Computed values

At the PBE level, antiperovskite Mn3PtN shows an enthalpy of formation of -0.38 eV per atom.

At the r2SCAN+rVV10 level, rhombohedral BaGdTh2As4 [R-3m, No. 166] shows an enthalpy of formation of -1.64 eV per atom.

At the r²SCAN level, hexagonal CaNb4Fe8 [P6/mmm, No. 191] shows an enthalpy of formation of 0.09 eV per atom.

At the r²SCAN level, Ba3Ce4O9 [R3] shows an enthalpy of formation of -3.31 eV per atom.

According to PBE, Na5LiAs2 [P-6m2] has an enthalpy of formation of -0.46 eV per atom.

At the HSE06 level, trigonal BaSrMo2O8 [P-3m1, No. 164] shows an enthalpy of formation of -2.52 eV per atom.

At the r2SCAN+D4 level, rhombohedral (H3O)Cl [R3m, No. 160] shows an enthalpy of formation of -0.95 eV per atom.

At the rev-vdW-DF2 level, Tl2O [R-3m] shows an enthalpy of formation of -0.64 eV per atom. Measurements on it find a formation enthalpy of -42.8 kcal/mol.

According to r2SCANh, trigonal magnesium chloride [P-31m, No. 162] has an enthalpy of formation of -2.14 eV per atom. As measured, MgCl2 (R-3m) has a formation enthalpy of -641.4 kJ/mol, or -2.216 eV/atom (298 K, experimental value from the JANAF tables).

According to r²SCAN, rhombohedral Ru2TeSe3 [R-3, No. 148] has an enthalpy of formation of -0.41 eV per atom.

According to PBE, orthorhombic CrF3·H2O [Cmcm, No. 63] has an enthalpy of formation of -1.92 eV per atom.

According to r²SCAN, monoclinic copper antimony disulfide [C2/c, No. 15] (treated as non-magnetic) has an enthalpy of formation of -0.29 eV per atom. Measurements on CuSbS2 (Pnma) find a formation enthalpy of -126.9 kJ/mol (powder, 298 K, EMF with a Cu+ solid electrolyte).